According to DFT-r2SCAN, Sc2ZnSb4 in P-4m2 (+0.8% biaxial strain in the (001) plane) has a lattice strain Δd/d_0 of the (001) planes of -1.103 %.

According to SevenNet-0 (machine-learned potential), U2SbN2 in P-3m1, trigonal has an average volume per atom of 19.0 Å³ per atom. In the lab, U2SbN2 (I4/mmm) shows a volume of 18.70 Å³/atom (diffraction).

At the MACE-MPA-0 (machine-learned potential) level, V2AlB2 in Cmmm shows an average volume per atom of 10.2 Å³ per atom.

At the HSEsol+SOC level, Bi2FeNb6 in P-62m, hexagonal (biaxially strained by -1.5% in the (11-20) plane) shows an average DOS within approximately ±0.2 eV of the Fermi level of 0.558 states/eV per atom.

At the DFT-HSE06 level, Hg2Cd3Se3Te2 in Cm shows a calculated energy gap of 0.65 eV.

At the DFT-PBEsol level, Bi3RuFe2O9 in P-3m1 shows a magnetic moment of 0.48 μ_B/atom.

According to HSE06+D3, C4H3As3 in Pc, monoclinic has a calculated lowest direct bandgap of 2.922 eV and a reciprocal of the direction-averaged inverse hole effective mass of 3.282 m0.

According to DFT-HSE06, V2ErRb3O8 in P-3m1, trigonal (+2.4% (11-20) biaxial strain, out-of-plane dimension fixed) (remark: not the ground state) has a magnetic moment of 0.21 μ_B/atom.